Simulation summary

AgCu2PS4 (Pmn21)
functional: r²SCAN
electronic permittivity by r2SCAN: 7.81

Sr2PbO4 (No. 55)
functional: r²SCAN
electronic permittivity: 4.25
lowest optical vibration at Γ: 69 cm⁻¹
highest vibration at Γ, with the longitudinal shift: 557 cm⁻¹
lowest polar vibration: 83 cm⁻¹
static birefringence: 0.737

HfAl4C4 (No. 164), gap: HSE06
functional: r2SCAN, with independent particles
thickness for an optical density of 3 at 193 nm: 51 nm
film's refractive index n at 193 nm: 2.59
film's extinction coefficient k at 193 nm: 2.01

ThPdAl3 (No. 107)
functional: r²SCAN
density: 7.09 g/cm³
energy above competing phases: -31 meV/atom
cohesive energy: 4.91 eV/atom
states at Fermi level: 0.24 per eV per atom

(010)-oriented CuCdGaS3 surface (No. 8)
functional: r2SCAN+rVV10
ionization energy: 5.39 eV

chalcopyrite CdGeAs2 (No. 122)
functional: HSE06+D3
calculated band gap: 0.71 eV
experiment: band gap 0.53 eV

Fe2MnSi (Fm-3m)
functional: r²SCAN
volume: 10.8 Å³/atom
experiment: volume 10.92 Å³/atom (diffraction)

BaHf(PO4)2 (No. 12)
functional: HSE06
volume: 15.1 Å³/atom

SrBi2Nb2O9 (Cmc21)
functional: r2SCAN+rVV10
largest acousto-optic figure of merit for longitudinal sound: 14.95 10⁻¹⁵ s³/kg
largest Brillouin figure n⁷p²/ρv: 810 10⁻⁹ m² s/kg
change of the mean refractive index with pressure: 10.69 10⁻³ per GPa
largest stress-optic coefficient: 14.72 per TPa

MnFe8 (No. 139)
functional: r2SCAN, harmonic
top of the phonon spectrum by r2SCAN: 307 cm⁻¹
lowest phonon among the waves that double the cell (negative if imaginary) by r2SCAN: 66 cm⁻¹
ratio of the lowest phonon gap's upper edge to its lower (1 if there is no gap) by r2SCAN: 1
harmonic heat capacity per volume at 298 K by r2SCAN: 3.179 MJ/(m³·K)

ScIn2Se4 (No. 166)
functional: r2SCAN+rVV10
shear modulus: 8 GPa
Young's modulus: 22 GPa

Nd3Ga5SiO14 (No. 143)
functional: r²SCAN
electronic permittivity: 3.71
lowest optical vibration at Γ: 81 cm⁻¹
highest vibration at Γ, with the longitudinal shift: 985 cm⁻¹
mean frequency of the polar vibrations: 107 cm⁻¹